Computed values

1. stannite copper cadmium germanium selenide: PET-OMAD-S (machine-learned potential) cell volume per atom 22.6 Å³/atom
2. monoclinic In1 O3 Sc1 (C2/m, #12): r2SCAN meta-GGA cell volume per atom 12.7 Å³/atom
3. SeMoO6 (P4/mmm): PET-MAD-S 1.6 (machine-learned potential) cell volume per atom 12.6 Å³/atom
4. monoclinic Au2 Pb1 S3 (Cc, #9), +0.5% uniaxial strain along [010]: DFT (PBE) cell volume per atom 35.1 Å³/atom
5. trigonal S3 Se1 Zr2 (P3m1, #156): PBE+D3(BJ) (remark: doubtful) cell volume per atom 22.4 Å³/atom
6. trigonal Mg2 O3 Zn1 (P-3m1, #164), -1.2% uniaxial strain along [0001]: r2SCAN meta-GGA cell volume per atom 9.4 Å³/atom
7. tetragonal Mn1 Mo1 Ni2 (P4/mmm, #123): SevenNet-0 (machine-learned potential) (remark: not the ground state; doubtful: it relaxed to a cell whose proportions differ from the given one's by over 8%) cell volume per atom 12.7 Å³/atom
8. alpha-cristobalite silicon dioxide (P4_32_12, #96): Vashishta (force field) cell volume per atom 13.5 Å³/atom; vs experiment: volume 14.36 Å³/atom (301 K, diffraction)
9. monoclinic Hf1 N3 Ti2 (C2/m, #12), -1.5% biaxial strain in the (001) plane: PET-OMat-S (machine-learned potential) cell volume per atom 10.2 Å³/atom
10. L10 AgAu, +1% uniaxial strain along [100]: EAM (force field) cell volume per atom 16.8 Å³/atom
11. zinc-blende vanadium mononitride (F-43m, #216): DFT-LDA cell volume per atom 10.3 Å³/atom; vs experiment: VN (Fm-3m): volume 8.79 Å³/atom (diffraction)
12. tetragonal As1 In2 N1 (P-4m2, #115): PW91 cell volume per atom 21.9 Å³/atom
13. BaReH9 (P63/mmc): PET-OMat-S+D3(BJ) (machine-learned potential) cell volume per atom 10.0 Å³/atom
14. Ti3Co3SiGe2 (P-62m): PET-OMat-S (machine-learned potential) cell volume per atom 13.5 Å³/atom
15. SnGe4Te5 (I4/mmm): PET-OMat-S (machine-learned potential) cell volume per atom 28.4 Å³/atom
16. simple cubic antimony: SCAN cell volume per atom 28.9 Å³/atom; vs experiment: volume 31.55 Å³/atom (diffraction)
17. Zr9Nb (P-6m2), at 10 GPa: DFT (PBEsol) cell volume per atom 20.1 Å³/atom
18. monoclinic Ge1 N4 Si2 (P2_1/m, #11): PET-OMAD-S+D3(BJ) (machine-learned potential) cell volume per atom 10.9 Å³/atom
19. HfTiN2 (P-6m2), +1% uniaxial strain along [1-100]: DFT (PBE) cell volume per atom 10.9 Å³/atom
20. rhombohedral In2 N7 Sc5 (R-3m, #166), +1.5% biaxial strain in the (0001) plane: DFT (PBE) cell volume per atom 12.2 Å³/atom
21. cubic N4 Sc3 Ti1 (Pm-3m, #221), +2% uniaxial strain along [111]: DFT (PBEsol) cell volume per atom 10.7 Å³/atom
22. trigonal Mo4 S1 Se7 (P3m1, #156), -0.5% biaxial strain in the (0001) plane: GFN1-xTB (tight binding) (remark: doubtful: it relaxed to a cell whose proportions differ from the given one's by over 8%) cell volume per atom 19.8 Å³/atom
23. orthorhombic N1 Te1 Zr2 (Pmm2, #25), -3% biaxial strain in the (100) plane: PET-OMAD-S (machine-learned potential) cell volume per atom 17.2 Å³/atom
24. monoclinic palladium diantimonide (C2/c, #15): DFT (PBE) cell volume per atom 26.8 Å³/atom; vs experiment: PdSb2 (Pa-3): volume 22.51 Å³/atom (diffraction)